When H₄NiO₂BrCl (Cm) is calculated with PBE, the density is 2.821 g/cm³, the mean distance to the nearest neighbour is 1.419 Å, the lattice constant a is 8.075 Å, the lattice constant b is 8.676 Å, the lattice constant c is 3.631 Å and the β of the conventional cell is 103.5 °. We ran PBEsol on Ga₃Au (I4/mmm) and found that its density is 9.787 g/cm³, its mean distance to the nearest neighbour is 2.874 Å, its lattice constant a is 4.177 Å, its lattice constant c is 7.900 Å and its shortest distance from Au to another atom is 2.874 Å. We ran r2SCAN on Ti₃HfSi₄ (Pmn2₁) (Pmn21 site ordering, fraction of unlike pairs = 20%) and found that its density is 5.893 g/cm³, its mean distance to the nearest neighbour is 2.499 Å, its lattice constant a is 3.668 Å, its lattice constant b is 13.19 Å and its lattice constant c is 5.060 Å. When WSe₃ (P4̄2₁m) is calculated with PBE, the density is 4.009 g/cm³, the mean distance to the nearest neighbour is 2.311 Å, the lattice constant a is 13.23 Å, the lattice constant c is 3.979 Å and the mean distance from the Se site to its first shell of neighbours is 2.862 Å. When SnHfS₄ (Cm) is calculated with r2SCAN, the density is 4.556 g/cm³, the mean distance to the nearest neighbour is 2.451 Å, the lattice constant a is 15.48 Å, the lattice constant b is 5.035 Å, the lattice constant c is 8.280 Å and the β of the conventional cell is 106.0 °. When SnTiSr₂O₆ (Fm3̄m) ((001)-plane biaxial strain: -2%) is calculated with PBEsol, the density is 5.939 g/cm³, the mean distance to the nearest neighbour is 2.097 Å, the shortest distance from Sn to its first shell of neighbours is 1.994 Å, the longest distance from Sn to its first shell of neighbours is 2.055 Å and the strain normal to the (001) plane is 1.277 %. We ran PBE on Ge₅Sn (P6̄2m) and found that its density is 5.176 g/cm³, its mean distance to the nearest neighbour is 2.528 Å, its lattice constant a is 7.217 Å, its lattice constant c is 6.853 Å and its mean distance from the Sn site to its 4 nearest neighbours is 2.713 Å. When CaCu5-type Cu₅La is calculated with PBEsol (remark: doubtful), the density is 8.290 g/cm³. We ran PBEsol on NaAs (P4/mmm) and found that its density is 4.120 g/cm³, its mean distance to the nearest neighbour is 2.956 Å, its lattice constant a is 2.956 Å, its lattice constant c is 4.517 Å and its mean distance from the As site to its 12 nearest neighbours is 3.037 Å. When M'-YTaO4 (P2/c) is calculated with PBEsol, the density is 7.630 g/cm³, the mean distance to the nearest neighbour is 1.978 Å, the lattice constant a is 5.105 Å, the lattice constant b is 5.422 Å, the lattice constant c is 5.287 Å and the β of the conventional cell is 96.74 °. Measurements on it find a = 5.109, c = 5.296 Å (powder, synchrotron X-ray diffraction, on the paper's own axes). Measurements on YTaO4 (M' monoclinic, P2/c) find a density of 7.55 g/cm³ (lightly doped phosphor). We ran PBEsol on ZnCdO₂ (P3m1) and found that its density is 6.247 g/cm³, its mean distance to the nearest neighbour is 2.018 Å, its lattice constant a is 3.380 Å, its lattice constant c is 5.636 Å and its mean distance from the O site to its 4 nearest neighbours is 2.090 Å. When ZrSc₂BaO₆ (P2₁/c) is calculated with PBEsol, the density is 4.544 g/cm³, the mean distance to the nearest neighbour is 2.042 Å, the lattice constant a is 10.69 Å, the lattice constant b is 5.213 Å, the lattice constant c is 5.466 Å and the β of the conventional cell is 95.86 °.